Formula & Symmetry & Case & observed & Method & Remark & Result \\
\hline
AgCuIn$_2$ & P3m1 & - & - & PBEsol & without LO-TO splitting & highest Γ-point phonon frequency 194 cm⁻¹ \\
MgMn$_6$Sn$_6$ & P6/mmm & no spin & - & PBE & - & calculated E$_g$ 0.0 eV \\
cubic lanthanum aluminium oxide & - & -4.5% uniaxial strain along [111], other dimensions held & - & PBE & - & total energy per atom referenced to zero strain 30.28 meV/atom; stress along the uniaxial loading direction (positive for tension) -20.61 GPa \\
Ru & Fm-3m & - & Ru (P63/mmc): volume 13.57 Å³/atom (diffraction) & GFN1-xTB (tight binding) & - & atomic volume 14 Å³/atom \\
L10 NiFe & P4/mmm & +1.5% uniaxial strain along [001] & - & r2SCAN & - & calculated E$_g$ 0.0 eV \\
AuBiTe2O8 & P2 & at 8 GPa & - & PBEsol & - & maximum first-shell Au–neighbour separation r$_{max}$ 2.226 Å; relative volume variation -13.77 % \\
hexagonal lanthanum sesquioxide & - & -0.8% biaxial strain in the (0001) plane & unstrained La2O3 (Ia-3): volume 18.62 Å³/atom (diffraction) & PET-OMat-S+D3(BJ) (machine-learned potential) & - & atomic volume 16 Å³/atom \\
NaCuTa$_2$O$_6$ & R3 & at 2 GPa & - & PBEsol & - & calculated minimum direct band gap 0.819 eV \\
inverse spinel magnesium orthostannate & Imma & - & - & LDA & - & average electron effective mass 0.29 m_0 \\
ordered W$_{0.5}$Mo$_{0.5}$O$_3$ & Pmm2 & -3% biaxial strain in the (001) plane & - & LDA & - & atomic volume 13 Å³/atom \\
TiRu3O8 & C2/m & -1% uniaxial strain along [001] & - & MACE-MPA-0 (machine-learned potential) & - & atomic volume 11 Å³/atom \\
SnZnSSe & R3m & - & - & HSE06@PBE & - & calculated E$_g$ 1.1 eV \\
ordered AlP$_{0.5}$As$_{0.5}$ & R3m & +2.4% biaxial strain in the (0001) plane & - & PBEsol & - & unit cell dimension a 4.036 Å; cell length c 19.07 Å; density 2.960 g/cc; mean nearest-neighbour (NN) spacing 2.411 Å; minimum distance from Al to its nearest neighbors 2.373 Å; maximum first-shell Al–neighbour separation r$_{max}$ 2.468 Å \\
NbWO$_4$ & P2$_1$/c & - & - & MACE-MPA-0 (machine-learned potential) & - & atomic volume 11 Å³/atom \\
ReSSe & - & sheet & - & PBEsol & - & mean nearest-neighbour (NN) spacing 2.419 Å; thickness between the outermost atoms 3.385 Å; unit cell dimension a 3.058 Å; cell length b 5.798 Å; average distance from the Re site to its 6 nearest neighbors 2.460 Å \\
HfTaMo$_2$ & P4/mmm & - & - & PET-OMAD-S (machine-learned potential) & - & min. optical phonon freq. at Γ (imag. as negative) 86.85 cm⁻¹ \\
ordered GeSe$_{0.5}$Te$_{0.5}$ & P4/mmm & - & - & LDA & doubtful: it includes the strain energy of another functional's geometry & formation enthalpy -0.1 eV/atom \\
ordered HfGe$_{0.5}$Si$_{0.5}$O$_4$ & I-4 & +1.2% biaxial strain in the (110) plane & - & MACE-MPA-0 (machine-learned potential) & - & atomic volume 10 Å³/atom \\
NiSi2 & Fm-3m & +1.5% biaxial strain in the (111) plane & - & PBEsol & - & N(E$_F$) 0.304 states/eV per atom; mean Fermi speed 6.589 10⁵ m/s; total energy per atom referenced to zero strain 4.783 meV/atom; avg. in-plane stress (+ = tension) 3.939 GPa \\
W2MoS6 & P3m1 & -3% biaxial strain in the (0001) plane & - & PBE0@PBE & - & calculated E$_g$ 2.3 eV \\
Ti2TaW3 & P3m1 & -0.8% biaxial strain in the (0001) plane & - & EAM (force field) & - & atomic volume 17 Å³/atom \\
WMoTe4 & P21/m & -1.2% uniaxial strain along [010] & - & RPBE & - & calculated E$_g$ 0.0 eV \\
ordered Ge$_{0.5}$Si$_{0.5}$BiCl & Pmm2 & - & - & PBE+D3(BJ) & doubtful & DOS within ~0.2 eV of E$_F$ 0.356 states/eV per atom \\
LuAuSn & F-43m & - & - & PBE & - & formation enthalpy -0.8 eV/atom \\